Simulation summary

MgZnBr4 (P2/m)
functional: r²SCAN
density: 4.17 g/cm³
cohesive energy: 2.76 eV/atom

orthorhombic Sn4GeSbI (F222, no. 22)
functional: r²SCAN
density: 5.70 g/cm³
energy above competing phases: 108 meV/atom
cohesive energy: 2.97 eV/atom

trigonal Ca3Hf2N4 (P-3m1, no. 164)
functional: r²SCAN
density: 6.48 g/cm³
energy above competing phases: 47 meV/atom
cohesive energy: 5.81 eV/atom
states at Fermi level: 0.19 per eV per atom

tetragonal Be3Te5 (P4_2/nnm, no. 134)
functional: r2SCAN+rVV10
density: 5.16 g/cm³
cohesive energy: 3.32 eV/atom

rhombohedral Si2As (R-3, no. 148)
functional: HSE06+D3
formation energy: 0.15 eV per atom

rhombohedral GaAl2P3 (R3m, no. 160)
functional: r2SCAN+rVV10
formation energy: -0.65 eV per atom

rhombohedral Zr4C2SF2 (R3m, no. 160)
functional: r²SCAN
density: 5.89 g/cm³
energy above competing phases: 5 meV/atom
states at Fermi level: 0.21 per eV per atom

monoclinic La4TiV4O15(1 0 -2) (C2/c, no. 15)
functional: r²SCAN
surface energy: 1.23 J/m²

Rb4Hf4Ge3O16 (P1), (100) surface
functional: r²SCAN
remark: perhaps lowered by a distortion
surface energy: 0.76 J/m²

TaSe3 (P21/m)
functional: optB86b-vdW
density: 7.96 g/cm³
energy above competing phases: -47 meV/atom
states at Fermi level: 0.17 per eV per atom

rhombohedral ZrGe2N4 (R-3m, no. 166)
functional: HSE06+D3
computed least direct gap: 2.59 eV
density: 6.00 g/cm³
energy above competing phases: 103 meV/atom

CaY3BiSe3 (Pm-3m)
functional: r2SCAN+rVV10
shear modulus: 43 GPa
Young's modulus: 107 GPa

SmNiB4 (Cmmm)
functional: r²SCAN
density: 6.97 g/cm³
energy above competing phases: 116 meV/atom
states at Fermi level: 0.32 per eV per atom

TeSeO4 (Pbam)
functional: r2SCAN+rVV10
volume: 14.8 Å³ per atom
expt.: TeSeO4 (P1): volume 15.14 Å³/atom (diffraction)

GeOsS (Pmn21), temperature: 300
functional: r2SCAN+rVV10
lattice thermal conductivity along c at 300 K by the Boltzmann equation in r2SCAN: 26.80 W/(m K)

trigonal Ir9Si5 (P-3m1, no. 164)
functional: r²SCAN
resistivity at 300 K of a square wire 8 nm wide in r2SCAN: 22.2 μΩ cm

cubic ZrAuTl (F-43m, no. 216)
functional: r²SCAN
bulk modulus: 114 GPa

Ag6Sn3Ge4Si3P12 (R3)
functional: r2SCAN+rVV10
formation energy: -0.12 eV per atom

hexagonal MnNb3S6 (P6_322, no. 182)
functional: r2SCAN, from the optical spectrum
plasma energy of the free electrons: 2.12 eV

orthorhombic Li2TaO3 (Immm, no. 71)
functional: r2SCAN+rVV10
density: 7.46 g/cm³
energy above competing phases: 99 meV/atom
cohesive energy: 5.96 eV/atom
states at Fermi level: 0.18 per eV per atom

cubic ordered In2.5Al0.5I4 (F-43m, no. 216)
functional: r2SCAN+rVV10
density: 4.17 g/cm³
energy above competing phases: 89 meV/atom
cohesive energy: 2.55 eV/atom

Na2Li2BaBi2 (R-3m)
functional: HSE06+D3
computed band gap: 0.99 eV

HoPt7Ge2 (I4/mmm)
functional: r²SCAN
formation energy: -0.73 eV per atom

CsMnO2 (I-42d)
functional: r2SCAN+U
net magnetic moment: 1.00 μB per atom